DFT results

1. HfVN2 in Pmmm, -2.25% biaxial strain in the (001) plane, other dimensions held: PBE theoretical E_gap 0.00 eV
2. wurtzite zinc oxide, -0.8% (0001) biaxial strain: HSE06@PBE theoretical E_gap 2.58 eV [measured: unstrained ZnO (P63mc): band gap = 3.37 eV (300 K)]
3. tetragonal scandium tantalate in P-4m2, no. 115: PBE theoretical E_gap 2.67 eV
4. Mo2S3Se in P3m1: LDA theoretical E_gap 0.72 eV [measured: Mo2S3Se (alloy, P63/mmc): optical gap = 1.79 eV (1 layer, photoluminescence)]
5. cubic hafnium(IV) nitride in Fd-3m, no. 227: PBE theoretical E_gap 0.97 eV [measured: Hf3N4 (I-43d): band gap = 2.05 eV (soft X-ray absorption and emission spectroscopy)]
6. zinc-blende CdS in F-43m, +2% uniaxial strain along [111], other dimensions held: PBE theoretical E_gap 0.97 eV [measured: unstrained CdS (cubic, F-43m): band gap = 2.48 eV]
7. WMoTe4 in P-6m2, -1.5% biaxial strain in the (0001) plane: GLLB-SC theoretical E_gap 1.01 eV
8. AgInSe2 in I-42d, on the lattice of AgGaSe2: GLLB-SC theoretical E_gap 0.74 eV [measured: unstrained AgInSe2 (chalcopyrite, I-42d): band gap = 1.24 eV (300 K)]
9. InAl3N4 in Cm: LDA theoretical E_gap 2.33 eV
10. rhombohedral Mg2SnGeO6 in R3, no. 146: B3LYP theoretical E_gap 4.25 eV
11. tetragonal HgGe4S5 in I4/mmm, no. 139: PBEsol theoretical E_gap 0.00 eV
12. monoclinic Al2GaP3 in Cc, no. 9, +3% (001) biaxial strain: GW (G0W0@PBE) theoretical E_gap 2.01 eV